DFT results

DFT (PBEsol) predicts that TaNb2MoCo8 [P3m1] (remark: doubtful) has a volume of 12.1 Å³ per atom.

SevenNet-0 (machine-learned potential) gives Ti$_2$MnOs [#225] (pressurized to 6 GPa) a volume of 13.7 Å³ per atom.

revPBE gives Cd$_2$Hg$_3$Se$_2$Te$_3$ [#8] a volume of 34.2 Å³ per atom.

DFT (PBE) predicts that Mn [#229] has a volume of 10.8 Å³ per atom. When Mn (I-43m) is measured, the volume is 12.21 Å³/atom (298 K, diffraction).

SevenNet-l3i5 (machine-learned potential) gives BaPb2Sn3O9 [P4/mmm] (+1.5% uniaxial strain along [110]) a volume of 14.4 Å³ per atom.

DFT (PBE) gives In$_2$GaAlN$_4$ [#6] a volume of 13.6 Å³ per atom.

vdW-DF-cx gives Mg$_2$CdSn$_2$S$_5$ [#139] a volume of 21.3 Å³ per atom.

PET-MAD-S 1.6 (machine-learned potential) predicts that HfTiIr2Si4 [Pm] (-2% biaxial strain in the (001) plane) has a volume of 14.7 Å³ per atom.

CHGNet 0.3.0 (machine-learned potential) gives In2GaAlP4 [R3m] (at 1 GPa) a volume of 22.8 Å³ per atom.

DFT (PBE) predicts that hexagonal La2O3 [P-3m1] (at 3 GPa) has a volume of 16.2 Å³ per atom. Experiment gives La2O3 (Ia-3) at ambient pressure a volume of 18.62 Å³/atom (diffraction).

optB86b-vdW predicts that InAlO$_3$ [#221] has a volume of 10.1 Å³ per atom.

DFT (PBE) predicts that AuFeOTe [Cmme] (-0.75% biaxial strain in the (001) plane) has a volume of 19.1 Å³ per atom.

Stillinger-Weber (force field) gives Cd$_4$S$_3$Te [#156] (biaxial ε$_∥$ = -1.2%, (0001) plane) a volume of 26.4 Å³ per atom.

DFT (PBE) predicts that MgCuF$_4$ [#65] has a volume of 11.6 Å³ per atom.

DFT (PBE) predicts that InGaAlSb$_3$ [#156] (under uniaxial strain of -2% in the [1$\bar{1}$00] direction) has a volume of 32.3 Å³ per atom.

DFT (PBE) predicts that BeZn$_4$Te$_5$ [#119] has a volume of 28.1 Å³ per atom.

DFT (PBEsol) gives CoPt$_2$Ni$_3$ [#8] (biaxial ε$_∥$ = +1.6%, (100) plane) a volume of 12.3 Å³ per atom.

DFT (PBE) predicts that Hg$_2$MoO$_4$ [#139] has a volume of 15.3 Å³ per atom.

r2SCAN meta-GGA gives Sc$_3$TiN$_4$ [#221] a volume of 10.8 Å³ per atom.

DFT (PBE) gives zincblende GaAs (biaxial ε$_∥$ = +1%, (001) plane) a volume of 24.3 Å³ per atom. As measured, unstrained GaAs (F-43m) has a volume of 22.59 Å³/atom (diffraction).

DFT (PBEsol) predicts that YLuTa$_2$O$_8$ [#3] (pressurized to 4.5 GPa) has a volume of 11.5 Å³ per atom.

DFT-LDA predicts that alpha-B [R-3m] (+1.5% uniaxial strain along [1-100]) has a volume of 7.1 Å³ per atom. In experiments on unstrained B (R-3m), the volume is 7.32 Å³/atom (diffraction).

DFT (PBEsol) predicts that TaHf$_3$C$_3$Sn [#156] (pressurized to 6 GPa) has a volume of 15.9 Å³ per atom.

PET-OMat-S (machine-learned potential) gives HfZr$_2$N$_3$ [#65] a volume of 12.0 Å³ per atom.